At the PBEsol level, Ag2Te6Tl3 (I4/mmm) shows a calculated energy gap of 0.00 eV. At the r2SCAN level, B2H2O7P2 (P2_12_12) shows a net spin moment of 0.00 Bohr magnetons per atom. At the r2SCAN level, InNi2Sc2 (P4/mbm) shows a net spin moment of 0.00 Bohr magnetons per atom. At the r2SCAN+rVV10 level, half-Heusler lithium zinc phosphide shows an ε(0) of 13.9. When it is measured, the static permittivity is 9.6 (zincblende). At the HSE06 level, AuCl3KRb3 (Amm2) shows a calculated energy gap of 2.69 eV. According to r2SCAN, SrRe2O8 (strontium perrhenate) (P-3) (remark: without LO-TO splitting) has an ω_max(Γ) of 1035 1/cm. According to r2SCAN, C3Nb4S (P-6m2) has an average volume per atom of 12.6 Å³/atom. According to GW (G0W0 from r2SCAN), AgLi3S2 (Ibam) (start: r²SCAN) has a calculated energy gap of 3.59 eV. According to r2SCAN, IInTe (Cmc2_1) has an electron effective mass of 0.23 m0. According to r2SCAN, BaBiI (P4/nmm) has a density ρ of 6.61 g/cm³, an energy relative to competing phases of 8 meV atom⁻¹, an energy of cohesion of 3.34 eV per atom and a N(E_F) of 0.16 per eV per atom. At the r2SCAN level, ZrCo2B2 (I4/mmm) shows a density ρ of 7.50 g/cm³, an energy relative to competing phases of 25 meV atom⁻¹, an energy of cohesion of 6.12 eV per atom and a N(E_F) of 0.34 per eV per atom. According to HSE06, AgC2KN2 (P-31c) has an average volume per atom of 24.2 Å³/atom. Experiment gives it a volume of 23.02 Å³/atom (diffraction).